Simulation summary

At the GGA-PBEsol level, zinc blende cadmium telluride(110) (F-43m, No. 216) (13.9 Å slab) shows an ionization potential of 5.24 eV. Experimentally, it has an ionisation energy of 5.78 eV ((110) face).
At the GGA-PBEsol level, a neutral missing Si atom (site 4 of 5) in Si5C (P-6m2, No. 187) (36-atom simulation cell, Si-rich chemical potentials) shows a defect formation energy of 1.40 eV.
According to HSE06@PBE, substitutional Ge on the Si site in ZnHgSiSe4 (I-4, No. 82) (1/5 substitution) has a calculated widest gap near the Fermi level of 1.818 eV and a calculated gap between filled and empty levels of 1.818 eV.
According to MACE-MPA-0+D3(BJ) (machine-learned potential), hafnium germanate (Cmmm, No. 65) has a bulk modulus of 202 GPa. In experiments on HfGeO4 (I41/a), the bulk modulus is 242 GPa.
At the GGA-PBE level, a neutral missing S atom in Cd4Se3S (P-43m, No. 215) (32 atoms/cell) shows a calculated widest gap near the Fermi level of 1.081 eV and a calculated gap between filled and empty levels of 1.081 eV.
At the GGA-PBE level, substitutional C on the N site (site 2 of 5) in Al2Sc2YN5 (R3m, No. 160) (dopant: C, 6.67%) shows a lattice constant a of 3.153 Å, a lattice constant c of 38.37 Å, a mean distance from the doped site to its 6 nearest neighbours of 2.322 Å and a change in volume per atom of 0.750 %.
According to LDA, SnCoCl6 (R3, No. 146) has a density of states within about 0.2 eV of the Fermi level of 0.803 states/eV per atom, a spin polarisation near the Fermi level of -99.80 % and a largest spin moment on one atom of 2.438 μB.
According to WC, the (111) surface of Cu2O (Pn-3m) (7.3 Å film) (remark: doubtful: it includes the strain energy of another functional's geometry) has a surface energy of 1.22 J/m².
At the PBE+D3(BJ) level, a free-standing 2D crystal of SnZrS4 (P2/m, No. 10) (2 monolayers) shows a cleavage energy of 0.37 J/m².
According to GGA-PBE, a film with its surfaces parallel to the (0001) planes of tantalum disilicide (roughly 11 Å in thickness, outermost Ta sites occupied by Ti) has a density of states within about 0.2 eV of the Fermi level of 0.750 states/eV per atom.
At the r²SCAN level, Mn4Fe8CoNi3 (I4mm) shows an energy of formation of -0.06 eV per atom.
At the HSE level, a free-standing 2D crystal of Pt4Te3SSe4 (remark: doubtful) shows an electron affinity of 3.83 eV.
According to r²SCAN, Ir3Co (Pm-3m, No. 221) has a density of states within about 0.4 eV of the Fermi level of 1.300 states/eV per atom.
At the GGA-PBEsol level, the (11-20) surface of wurtzite AlAs (P63mc) (10.0 Å film) shows an ionization potential of 5.47 eV. When AlAs (F-43m) is measured, the ionisation energy is 6 eV.
According to HSE06@PBE, a (111) film of CdF2 (about 10 Å thick, with Cl for the outermost F) has an ionization potential of 9.16 eV.
According to PBE+D3(BJ), a neutral Ga antisite on the Te site (site 1 of 2) in Ga3InTe2Se2 (P3m1, No. 156) (32 atoms/cell) has a mean outward shift of the defect site's first shell of neighbours of 0.027 Å and a largest shift of a host atom of 0.079 Å.